{"compound": "wurtzite-derived beryllium silicon nitride", "method": "r2SCAN meta-GGA", "net magnetic moment μ [μ_B/atom]": 0.0}
{"compound": "Hg1 Mg4 S5", "space_group": "R3m, #160", "method": "GW (G0W0 from r²SCAN)", "computed band gap [eV]": 2.7}
{"compound": "Co4 Mn1 Th1", "space_group": "P-6m2, #187", "system": "(11-20) face", "method": "r2SCAN meta-GGA", "work function [eV]": 3.9}
{"compound": "Ge2 O6 Sn1", "space_group": "C2/c, #15", "method": "r2SCAN meta-GGA", "K0 [GPa]": 78}
{"compound": "Fe3Ga4", "space_group": "C2/m", "measured": "ordered moment = 1.5 μB (base-centered monoclinic, for Fe, SQUID magnetometry), net moment = 0.643 μB/atom (at a low temperature, from the saturation magnetisation, on a single crystal)", "method": "r2SCAN meta-GGA", "maximum atomic magnetic moment μ_max [μ_B]": 2.54, "magnetization [T]": 0.00, "absolute DOS spin polarization at EF [%]": 0.00, "energy by which FM order is favored over the best competing order [meV per magnetic atom]": -9}
{"compound": "Ag1 F3 Mg1", "space_group": "R-3c, #167", "method": "AFQMC on cohesion (with the RPA's size correction)", "AFQMC cohesive energy [eV atom⁻¹]": 4.19, "relative correlation contribution to the cohesive energy [%]": 27.1}
{"compound": "gupeiite (triiron silicide)", "measured": "density = 7.24 g/cm³ (X-ray)", "method": "r2SCAN meta-GGA", "D_calc [g/cm3]": 7.31, "energy above the lowest-energy combination of other phases [meV atom⁻¹]": 15, "cohesive energy (E_coh) [eV atom⁻¹]": 4.87, "DOS at the Fermi level [per eV per atom]": 0.69}
{"compound": "Ruddlesden-Popper Sr2NdMn2O7", "method": "r2SCAN meta-GGA", "D_calc [g/cm3]": 6.10, "energy above the lowest-energy combination of other phases [meV atom⁻¹]": -1, "DOS at the Fermi level [per eV per atom]": 0.08}
{"compound": "CuMgInTe3", "space_group": "I-42d", "method": "r²SCAN+rVV10", "V/N [Å3/atom]": 31}
{"compound": "Dy2OsGa3", "space_group": "P63/mmc", "method": "r2SCAN meta-GGA", "remark": "4f levels left out", "computed band gap [eV]": 0.0}
{"compound": "BeIn2S4", "space_group": "I-42m", "method": "r2SCAN meta-GGA", "V/N [Å3/atom]": 23}
{"compound": "Ba5 O1 S4", "space_group": "R-3m, #166", "method": "r2SCAN meta-GGA", "heat of formation [eV atom⁻¹]": -2.4}
{"compound": "Fe3Al8", "space_group": "C2/c", "method": "r2SCAN meta-GGA", "G-modulus [GPa]": 93, "Young's modulus (Y) [GPa]": 220}
{"compound": "ThRu2", "space_group": "Fd-3m", "measured": "formation enthalpy = -86.69 kJ/mol, or -0.2995 eV/atom (high-temperature direct synthesis calorimetry)", "method": "the RPA on formation and cohesion (on r²SCAN's orbitals)", "RPA-calculated E_form [eV atom⁻¹]": -0.22}
{"compound": "scheelite-type silver pertechnetate", "method": "r2SCAN meta-GGA", "K0 [GPa]": 50}
{"compound": "Fe4Ni15Zn", "space_group": "P4/mmm", "method": "r2SCAN meta-GGA", "heat of formation [eV atom⁻¹]": -0.1}
{"compound": "Ba2 H2 O3", "space_group": "C2/m, #12", "method": "the RPA on the volume (on r²SCAN's orbitals)", "V0 (RPA) [Å3/atom]": 15.35}
{"compound": "monocalcium phosphate (CaH4P2O8)", "space_group": "P-1, #2", "method": "diffusion Monte Carlo on cohesion (with LDA's fixed nodes)", "cohesive energy E_coh from diffusion quantum Monte Carlo [eV atom⁻¹]": 4.76}
{"compound": "double perovskite Ca2FeIrO6", "method": "r²SCAN+U", "G-modulus [GPa]": 80, "Young's modulus (Y) [GPa]": 208}
{"compound": "B2 Gd3 Ni7", "space_group": "P63/mmc, #194", "system": "(10-12) face", "method": "r2SCAN meta-GGA", "surface energy γ [J/m^2]": 1.8}
{"compound": "B2 Ba2 O6 Sr1", "space_group": "C2/m, #12", "system": "(0 0 1) face", "method": "r2SCAN meta-GGA", "ionization potential [eV]": 4.3}
{"compound": "pentanickel tetraphosphide (Ni5P4)", "space_group": "P63mc, #186", "method": "PBEsol+DMFT at 600 K with a fixed double counting", "magnetic-ion contribution to the states at the poorer edge of the DMFT gap (0 if there is no gap or a wide band sets it) [%]": 0.00}
{"compound": "orthorhombic dicobalt silicide", "measured": "band gap = 0 eV (metallic, no gap)", "method": "PBEsol+DMFT at 600 K with a fixed double counting, paramagnetic", "energy gap from paramagnetic DMFT [eV]": 0.0, "DMFT mass enhancement": 1.58, "Sommerfeld constant per formula unit calculated within DMFT [mJ/(mol K²)]": 14.4, "largest unscreened (instantaneous) local moment along one axis within DMFT [μ_B]": 1.41, "largest persistent on-site moment along one axis in the paramagnetic DMFT solution [μ_B]": 0.29}
{"compound": "Hf1 Sc1 Si2", "space_group": "P21/m, #11", "system": "(2 1 0) face", "method": "r2SCAN meta-GGA", "work function [eV]": 4.2}